Computed values

* low cristobalite (silicon dioxide): r2SCAN meta-GGA mean atomic volume 14 Å³/atom; vs measured: volume = 14.27 Å³/atom (296 K, diffraction)
* monoclinic ordered ZrSe1.5S0.5 (space group Cm, #8), sheet, 2-layer: PBE+D3(BJ) EA 5.3 eV
* Cs12Bi3Sb (space group Pm-3m): DFT (PBE) theoretical density 4.574 g/cm³, mean nearest-neighbour (NN) spacing 4.090 Å, unit cell dimension a 9.476 Å, avg. distance from Sb to its 8 NNs 4.077 Å, avg. distance from Bi to its 8 NNs 4.112 Å
* orthorhombic Ni6CuInAu4 (space group Pmm2, #25): DFT (PBEsol) E_f 0.1 eV atom⁻¹
* rhombohedral CdSnPAs (space group R3m, #160): optB88-vdW E_f 0.0 eV atom⁻¹
* orthorhombic AgLiS (space group Cmcm, #63): DFT-LDA calculated electronic band gap 1.4 eV
* 2H-SiC (space group P63mc): DFT (PBEsol) E_f -0.3 eV atom⁻¹; vs measured: SiC (phase not stated): formation enthalpy = -15 kcal/mol (298 K)
* trigonal ScCu2InO4 (space group P-3m1, #164): DFT-LDA unit cell dimension a 3.222 Å, lattice parameter c 11.34 Å, theoretical density 5.715 g/cm³, mean nearest-neighbour (NN) spacing 1.880 Å, min. internuclear distance 1.791 Å
* La2Si3O9 (space group P63/m), B substituting for Si, 1 in 6: DFT-LDA lattice parameter c 9.838 Å, doped-site bond distance d_avg, averaged over the 4 nearest neighbours 1.461 Å, volume change per atom -3.295 %
* TiFe (space group Pm-3m), (110) surface, 8.2 Å film: WC DOS within ~0.2 eV of E_F 0.994 states/eV per atom
* rhombohedral CdI2 (cadmium(II) iodide) (space group R-3m, #166), sheet, 3-layer: PBE+D3(BJ) EA 3.9 eV
* tetragonal Nb2RuPt (space group P4/mmm, #123), Nb_Pt⁰ center, 32-atom simulation cell, with respect to the elemental phases: DFT (PBEsol) formation energy 1.3 eV
* tetragonal In3P2As(100) surface (space group I-4m2, #119), t_film = 4.3 Å: PBE+D3(BJ) EA 3.6 eV
* rhombohedral HfNbCN(11-20) surface (space group R3m, #160), t_film = 6.3 Å: rev-vdW-DF2 (remark: doubtful) DOS within ~0.2 eV of E_F 0.431 states/eV per atom
* trigonal ordered PbS0.5Se0.5 (space group P3m1, #156), S_Se⁰ center, 36-atom simulation cell, with respect to the elemental phases: DFT (PBE) (remark: doubtful: it includes the strain energy of another functional's geometry) formation energy -0.3 eV
* indium monotelluride-I(100) surface, t_film = 8.6 Å: DFT (PBE) calculated electronic band gap 0.7 eV; vs measured: bulk InTe (tetragonal TlSe-type, I4/mcm): band gap = 0.4 eV (77 K, scanning tunnelling spectroscopy)
* cubic Se (selenium) (space group Pm-3m, #221): PET-OMat-S (machine-learned potential) mean atomic volume 23 Å³/atom; vs measured: Se (P21/c): volume = 30.28 Å³/atom (diffraction)
* monoclinic CaP3 (calcium triphosphide) (space group C2/m, #12): r2SCAN meta-GGA mean atomic volume 20 Å³/atom
* r-boron nitride: rev-vdW-DF2 unit cell dimension a 2.511 Å, lattice parameter c 9.713 Å, theoretical density 2.332 g/cm³, mean nearest-neighbour (NN) spacing 1.450 Å, avg. interlayer spacing 3.238 Å; vs measured: a = 2.504, c = 10 Å (r-BN, 298 K, X-ray structural analysis), density = 2.25 g/cm³ (rhombohedral)
* rhombohedral ordered Ga0.5Al1.5O3 (space group R3, #146), Sn_Al center (site 1 of 3), 1/12 substitution: LAK (remark: doubtful: it includes the strain energy of another functional's geometry) substitution energy 7.1 eV
* monoclinic ordered Sn0.5Ge0.25Si0.25 (space group C2/m, #12): MACE-MPA-0 (machine-learned potential) (remark: without LO-TO splitting) highest-frequency Γ mode without LO–TO splitting 329 cm^-1
* SbNbN2Cl2 (space group R3m), sheet, 1 layer: PBE+D3(BJ) (remark: doubtful) work function 6.1 eV
* tetragonal ThCr4Al8 (space group I4/mmm, #139): r2SCAN meta-GGA DOS within ~0.4 eV of E_F 0.562 states/eV per atom, spin polarization near E_F -13.21 %, max. atomic spin moment m_s 1.143 Bohr magnetons
* FeCo3 (space group Pmmm), (110) surface, 4.0 Å film: DFT (PBEsol) mean nearest-neighbour (NN) spacing 2.373 Å, height difference between the highest and lowest nuclei in the film 2.092 Å, min. internuclear distance 2.348 Å
* NbVN2 (space group P3m1), (11-20) surface, 6.1 Å film: WC E_vac − E_VBM 4.1 eV
* antifluorite potassium sulphide: r2SCAN meta-GGA speed of sound (longitudinal, polycrystalline) 4.289 km/s, isotropic aggregate V_S 2.326 km/s, θ_D from elastic constants 238.8 K
* tetragonal SrN2 (strontium diazenide) (space group I4/mmm, #139), (100) surface plane, t_film = 13.5 Å: DFT (PBE) work function 2.2 eV
* B6As (space group R-3m), Te substituting for As, 1 in 4: DFT (PBEsol) (remark: doubtful) net magnetic moment of the simulation cell (spin only) 0.286 Bohr magnetons, max. atomic spin moment m_s 0.034 Bohr magnetons
* monoclinic As2Se3 (arsenic selenide) (space group P21/c, #14), sheet, 2-layer: PBE+D3(BJ) cleavage energy E_cl 0.5 J/m^2
* lautite (CuAsS), (100) surface plane, t_film = 22.9 Å: DFT (PBE) surface formation energy 0.3 J/m^2
* LaPtGe (space group I41md), (110) surface, 4.5 Å film: DFT (PBEsol) mean nearest-neighbour (NN) spacing 2.553 Å, height difference between the highest and lowest nuclei in the film 3.021 Å, min. internuclear distance 2.384 Å
* Mg2AsI (space group R3m), (11-20) surface, 6.7 Å film: PW91 E_vac − E_VBM 5.0 eV